Simulation summary

Q: What does r²SCAN+rVV10 give for PaPS in I4/mmm, #139?
A: The shear modulus G is 69 GPa and the elastic modulus (E) is 174 GPa.

Task: estimate the optB86b-vdW result for SbSeI in Pnma, #62.
Answer: heat of formation -0.30 eV atom⁻¹
When it is measured, the formation enthalpy is -22.3 kcal/mol (vapour pressure measurement).

Task: estimate the r²SCAN+U result for NaBaVO4 in P21/c, #14.
Answer: magnetic moment per atom 0.00 μ_B/atom

Task: estimate the r2SCAN result for HfTaCo4 in P4/mmm, #123.
Answer: mass density 11.90 g/cm³, E_coh per atom 5.68 eV atom⁻¹ and N(EF) 0.52 per eV per atom

Q: What does r2SCAN give for KTa(BO3)2 in R-3, #148?
A: The heat of formation is -2.77 eV atom⁻¹.

Q: What does a study of an altermagnet's splitting in HSE06 (with r²SCAN+U's k-mesh correction) give for NbMo2O6 in Pc, #7 (remark: from a coarse k-mesh)?
A: The average altermagnetic spin splitting (HSE06) is 0.046 eV.

Q: What does HSE06 give for LiF in P6422, #181?
A: The atomic volume is 9.0 Å³/atom.
In the lab, LiF (Fm-3m) shows a volume of 8.17 Å³/atom (diffraction).

Task: estimate the G0W0 from r²SCAN result for Ge2Si7Cl in R-3m, #166 (start: r²SCAN).
Answer: lowest direct QP gap from one-shot GW starting from r2SCAN 2.12 eV and lowest direct bandgap relative to the fundamental bandgap (one-shot GW from r2SCAN) 0.73 eV

Task: estimate the r2SCAN result for Pt2HfAl in P63/mmc, #194.
Answer: heat of formation -0.93 eV atom⁻¹

Task: estimate the r2SCAN result for RbNaIn2Te4 in I422, #97.
Answer: magnetic moment per atom 0.00 μ_B/atom

Task: estimate the r2SCAN result for MnAs2 in I4/mcm.
Answer: magnetic moment per atom 0.67 μ_B/atom

Task: estimate the r²SCAN+U result for CaMnCr2O6 in Amm2.
Answer: calculated energy band gap 2.26 eV